DFT results

| Crystal | Symmetry | System | experimental value | Theory | Remark | Result |
|---|---|---|---|---|---|---|
| CaBa | R$\bar{3}$m | point defect $\mathrm{Y_{Ca}}$, 1 out of 16 | - | vdW-DF2 | - | electronic density of states near the Fermi level (within about 0.4 eV) 1.598 states/eV per atom |
| La9In3O2 | P-3m1 | Ge substituting for In (site 2 of 2), 1 in 6 | - | r2SCAN | - | electronic density of states near the Fermi level (within about 0.4 eV) 0.897 states/eV per atom |
| FePd2Cu | - | (100) film, about 8 Å thick ({110} on the underlying tetragonal axes), with Ni for the outermost Cu | - | PBEsol | - | calculated VBM–CBM gap 0.0 eV |
| α-GeSe | Pnma | - | a = 10.833, b = 3.836, c = 4.395 Å (orthorhombic alpha-GeSe, single crystal, 250.7 K, Pnma setting, single-crystal XRD, on the paper's own axes) | r2SCAN+rVV10 | - | a-axis lattice constant 10.99 Å; unit-cell parameter b 3.794 Å; lattice constant c 4.561 Å |
| ZrSi$_2$C$_3$ | Pmm2 | neutral point defect $\mathrm{C_{Si}}$ (site 3 of 3), simulation box of 24 atoms | - | r2SCAN0 | - | calculated max. energy gap near E$_F$ 1.348 eV; calculated ε(lowest unoccupied) − ε(highest occupied) 1.348 eV |
| TiTa2NbO8 | Pmm2 | - | - | PBEsol | - | volume per atom 17 Å³ per atom |
| Al2TeSSe | Cc | - | - | LDA | - | calculated VBM–CBM gap 2.2 eV |
| CuGeAsS | R3m | - | - | AM05 | - | electronic density of states near the Fermi level (within about 0.4 eV) 0.117 states/eV per atom |
| Ga$_9$CdZn$_2$La$_3$ | F222 | - | - | r2SCAN | - | formation energy from the elements -0.6 eV atom⁻¹ |
| RhIrLa$_2$B$_2$N$_2$ | P$\bar{4}$m2 | (001) slab, 22.5 Å thick layer | - | rev-vdW-DF2 | - | workfunction 2.4 eV |
| Sn$_2$Zn$_3$O$_7$ | Cmc2$_1$ | neutral point defect $\mathrm{Va_{Sn}}$, simulation box of 48 atoms | - | HSE06 | doubtful | calculated max. energy gap near E$_F$ 1.368 eV |
| GdCa$_2$O$_3$ | C2/m | point defect $\mathrm{Y_{Gd}}$, 1 out of 4 | - | PBEsol | - | a-axis lattice constant 5.829 Å; unit-cell parameter b 3.364 Å; lattice constant c 8.347 Å; mean distance between the dopant and its 6 nearest neighbours 2.372 Å; change in average atomic volume -0.452 % |
| LaTaSi3 | P63/mmc | (11-20) surface, 6.2 Å film | - | HSE06 | - | workfunction 4.6 eV |
| Cr2Rh3Zn | P4/mmm | (101) surface, 11.3 Å film | - | PBEsol | doubtful | workfunction 4.4 eV |
| PdAg2 | I4/mmm | (001) surface, 17.8 Å film | - | r2SCAN | - | specific surface energy 1.1 J/m² |
| Zn$_4$PdPt$_2$ | I4/mmm | point defect $\mathrm{Ag_{Zn}}$, 1 out of 16 | - | optPBE-vdW | doubtful: it includes the strain energy of another functional's geometry | substitutional energy 0.7 eV |
| Zn$_3$AuNiRhZr$_3$ | P3 | - | - | r2SCAN+rVV10 | - | electronic density of states near the Fermi level (within about 0.4 eV) 0.612 states/eV per atom |
| AlTi$_3$ | Pmmn | - | AlTi3 (P63/mmc): formation enthalpy -101.2 kJ/mol (from fcc Al and alpha-Ti) | PET-OMat-S (machine-learned potential) | - | formation energy from the elements -0.3 eV atom⁻¹ |
| In4Ga3P7 | Cm | neutral In vacancy (site 1 of 4), 42-atom cell, from the pure elements | - | PBEsol | - | energy of formation 3.7 eV |
| CdPb$_4$S$_3$Se$_2$ | R3m | (11$\bar{2}$0) slab, 6.2 Å thick layer | - | EV93 | doubtful: the cell's symmetry or starting geometry may have kept it from a lower structure | E$_{vac}$ − E$_{VBM}$ 4.3 eV |
| MgPb4S2Se3 | Cm | In substituting for Pb (site 4 of 4), 1 in 12 | - | r2SCAN+SOC | doubtful: it includes the strain energy of another functional's geometry | substitutional energy 0.3 eV |
| ZnMg$_4$Ca$_2$ | R$\bar{3}$m | (0001) slab, 22.2 Å thick layer | - | HSE06 | doubtful: it includes the strain energy of another functional's geometry | specific surface energy 0.6 J/m² |
| Ni$_3$Fe$_2$Mn$_5$ | Cmmm | (110) slab, 6.9 Å thick layer | - | r2SCAN | doubtful: this method may have relaxed the cell to another structure than the given one | specific surface energy 2.3 J/m² |
| Cu$_4$RhNb | F$\bar{4}$3m | point defect $\mathrm{Fe_{Rh}}$, 1 out of 4 | - | vdW-DF2 | - | electronic density of states near the Fermi level (within about 0.4 eV) 0.496 states/eV per atom; spin polarisation in the vicinity of the Fermi level -16.03 %; M$_{tot}$ per cell 1.086 Bohr magnetons; largest local magnetic moment (spin contribution) 2.193 Bohr magnetons |